{"formula": "tetragonal Re-Al compound Re2Al", "sg": "I4/mmm", "xc": "PBE", "E_form [eV per atom]": -0.2}
{"formula": "TaCl4", "sg": "C2/m", "expt.": "formation enthalpy = -705 kJ/mol (monoclinic, 298 K)", "xc": "HSE06, corrected for spin-orbit coupling", "E_form [eV per atom]": -1.4}
{"formula": "triclinic AgPd(IO3)3", "sg": "P-1", "xc": "PBE+D3", "E_form [eV per atom]": -0.3}
{"formula": "monoclinic copper germanium sulfide", "expt.": "formation enthalpy = -214 kJ/mol (by electromotive force measurements)", "xc": "LAK", "E_form [eV per atom]": -0.5}
{"formula": "perovskite samarium chromite", "xc": "PBE0", "E_form [eV per atom]": -3.1}
{"formula": "cubic Li2O (lithium oxide)", "sg": "Fm-3m", "expt.": "formation enthalpy = -142.4 kcal/mol, or -2.058 eV/atom (fluorite type, 298 K)", "xc": "BLYP", "E_form [eV per atom]": -2.0}
{"formula": "tetragonal Co2B (dicobalt boride)", "sg": "I4/mcm", "case": "r2SCAN-optimized structure", "xc": "RPA", "remark": "from ferromagnetic hcp Co", "E_form [eV per atom]": -0.1}
{"formula": "marcasite-type iron diselenide", "sg": "Pnnm", "expt.": "formation enthalpy = -108.7 kJ/mol, or -0.3755 eV/atom (powder, 298.15 K, assessed thermochemical data)", "xc": "r2SCAN", "E_form [eV per atom]": -0.3}
{"formula": "ZrPd", "sg": "Cmcm", "expt.": "ZrPd (Cm): formation enthalpy = -122.6 kJ/mol (high-temperature mixing calorimetry at 1400 K)", "xc": "r2SCAN", "E_form [eV per atom]": -0.7}
{"formula": "monoclinic Nb-Pt compound NbPt3", "sg": "P21/m", "xc": "OFR2", "E_form [eV per atom]": -0.7}
{"formula": "alpha-SnS", "sg": "Pnma", "expt.": "formation enthalpy = -100 kJ/mol, or -0.518 eV/atom (298 K)", "xc": "vdW-DF-cx", "E_form [eV per atom]": -0.5}
{"formula": "fluorite CdF2", "sg": "Fm-3m", "expt.": "formation enthalpy = -700.4 kJ/mol, or -2.42 eV/atom (298 K, fluorine bomb calorimetry)", "xc": "HSEsol", "E_form [eV per atom]": -2.3}